Simulation summary

| Crystal | Space group | System | Theory | Remark | Result | measured |
|---|---|---|---|---|---|---|
| monoclinic AgNiO2 (silver nickelate) | C2/c, no. 15 | (001) slab, 9.9-Å-thick slab | hybrid DFT (HSE06) | - | net moment 0.25 μB/atom | - |
| hexagonal MgO (magnesium oxide) | P6_3mc, no. 186 | - | TM | doubtful: it includes the strain energy of another functional's geometry | energy of formation -2.68 eV/atom | MgO (Fm-3m): formation enthalpy -600 kJ/mol, or -3.11 eV/atom (powder, tabulated experimental enthalpy) |
| Co5GeSi4 | P4/m | - | DFT (PBEsol) | - | density of states within about 0.2 eV of the Fermi level 0.693 states/eV per atom | - |
| orthorhombic In3Al2P3Sb2 | Imm2, no. 44 | - | SevenNet-0+D3(BJ) (machine-learned potential) | - | volume 26.7 Å³/atom | - |
| hexagonal BaCaGa2Si2 | P6_3/mmc, no. 194 | neutral Ca vacancy, 36-atom supercell, elemental reference states | DFT (PBEsol) | - | defect formation energy 2.62 eV | - |
| rhombohedral KCd2Zn2As3 | R-3m, no. 166 | - | DFT (PBEsol) | without LO-TO splitting | top optical phonon 221 cm-1 | - |
| monoclinic GaAlB2P4 | Cm, no. 8 | neutral antisite P on the Ga sublattice, 32-site supercell | hybrid DFT (HSE06) | - | computed widest gap near the Fermi level 0.813 eV; computed gap between filled and empty levels 0.813 eV | - |
| triclinic SnGe3RuP4 | P1, no. 1 | - | hybrid DFT (HSE06) | - | density 5.494 g/cm³; mean distance to the nearest neighbour 2.379 Å; lattice constant a 5.146 Å; lattice constant b 5.835 Å; lattice constant c 6.432 Å; mean distance from Ge to its 4 nearest neighbours 2.410 Å | - |
| Y5PtZn4 | P4/mmm | (101) surface, 13.8 Å film | hybrid DFT (HSE06) | doubtful: it includes the strain energy of another functional's geometry | surface energy 1.30 J/m2 | - |
| Ag2In | P-62m | - | OFR2 | doubtful: the k-mesh, or the interpolation on it, may be too coarse | density of states within about 0.4 eV of the Fermi level 0.282 states/eV per atom | - |
| monoclinic La4GaSb | C2/c, no. 15 | (100) slab, 12.3-Å-thick slab | DFT (r2SCAN) | - | density of states within about 0.2 eV of the Fermi level 1.105 states/eV per atom | - |
| SrMgAl4 | P-3m1 | Cd substituting for Mg, 1 in 9 | DFT (LDA) | doubtful | density of states within about 0.4 eV of the Fermi level 0.503 states/eV per atom | - |
| rhombohedral Hf3Zr2CN4 | R3m, no. 160 | neutral antisite C on the N sublattice (site 2 of 4), 30-atom supercell, elemental reference states | DFT (r2SCAN) | - | defect formation energy 1.45 eV | - |
| orthorhombic MnWO4 (manganese tungstate) | Cmcm, no. 63 | neutral W vacancy, 36-site supercell | hybrid DFT (HSE06) | not the ground state; doubtful | computed widest gap near the Fermi level 1.638 eV; computed gap between filled and empty levels 1.638 eV; net spin moment of the cell 26 μB; largest spin moment on one atom 4.394 μB | - |
| Sc2Zr3Zn2 | R3m | (11-20) surface, 7.2 Å film | DFT (r2SCAN) | - | density of states within about 0.2 eV of the Fermi level 1.202 states/eV per atom | - |
| monoclinic Pb2Zr3O8 | C2/m, no. 12 | - | LC-ωPBE | - | shear modulus (Hill average) 30.54 GPa; Young's modulus (Hill average) 76.43 GPa; highest zone-centre vibration of the computed cell 667.2 cm⁻¹; Poisson's ratio (Hill average) 0.251; longitudinal speed of sound in a polycrystal 3.807 km/s; transverse speed of sound in a polycrystal 2.194 km/s | - |
| orthorhombic TiMo5PtAl | Pmm2, no. 25 | neutral antisite Mo on the Pt sublattice, 32-site supercell | hybrid DFT (HSE06) | - | density of states within about 0.4 eV of the Fermi level 0.692 states/eV per atom | - |
| trigonal HgGeSe | P3m1, no. 156 | (11-20) slab, 9.8-Å-thick slab | DFT (PBEsol) | - | ionization energy 4.64 eV | - |
| hexagonal PdCu3 | P6_3/mmc, no. 194 | (10-10) slab, 9.0-Å-thick slab | BEEF-vdW | - | work function 5.05 eV | - |
| monoclinic SrLa2SnO6 | P2_1/c, no. 14 | (001) slab, 12.0-Å-thick slab | DFT (r2SCAN) | - | ionization energy 5.15 eV | - |
| cubic HfFeRhIn | F-43m, no. 216 | Si dopant on an In site, substitution level 1/8 | SevenNet-l3i5 (machine-learned potential) | - | substitution energy -0.94 eV | - |
| hP12-tungsten diboride | - | Ir dopant on a W site, substitution level 1/16 | DFT (r2SCAN) | - | substitution energy 1.73 eV | - |
| orthorhombic V2IrRh5 | Amm2, no. 38 | - | HSE12s | - | computed band gap 0.00 eV | - |
| orthorhombic Ag4Zn8Ga | Pmm2, no. 25 | - | r²SCAN+SOC | - | energy of formation 0.01 eV/atom | - |
| CrAs2 | C2/m | (100) surface, 15.3 Å film | DFT (LDA) | - | computed band gap 0.00 eV | - |
| monoclinic ScInGaN3 | C2/m, no. 12 | Cd dopant on a Ga site (site 1 of 2), substitution level 1/4 | DFT (PBEsol) | - | substitution energy 2.65 eV | - |
| rhombohedral NaMo6Se8 | R-3, no. 148 | neutral Se vacancy (next to 4 Mo), 30-atom supercell, elemental reference states | hybrid DFT (HSE06) | doubtful: it includes the strain energy of another functional's geometry | defect formation energy 2.56 eV | - |
| rhombohedral BaNiSn2 | R-3m, no. 166 | - | DFT (r2SCAN) | - | density of states within about 0.2 eV of the Fermi level 0.412 states/eV per atom; mean Fermi velocity 5.978 10⁵ m/s | - |
| triclinic ordered Ge1.5Si5.5C | P1, no. 1 | P dopant on a C site (next to 4 Si), substitution level 1/4 | DFT (r2SCAN) | - | density of states within about 0.4 eV of the Fermi level 0.122 states/eV per atom | - |
| trigonal ScHfN | P3m1, no. 156 | (11-20) slab, 8.0-Å-thick slab | DFT (PBEsol) | - | density of states within about 0.2 eV of the Fermi level 0.818 states/eV per atom | - |
| triclinic GaPO2S2 | P1, no. 1 | I dopant on a S site (site 1 of 2), substitution level 1/12 | PET-OMat-S (machine-learned potential) | - | substitution energy 1.12 eV | - |
| cubic germanium telluride | Fm-3m, no. 225 | - | rev-vdW-DF2 | - | volume 26.8 Å³/atom | volume 27.16 Å³/atom (diffraction) |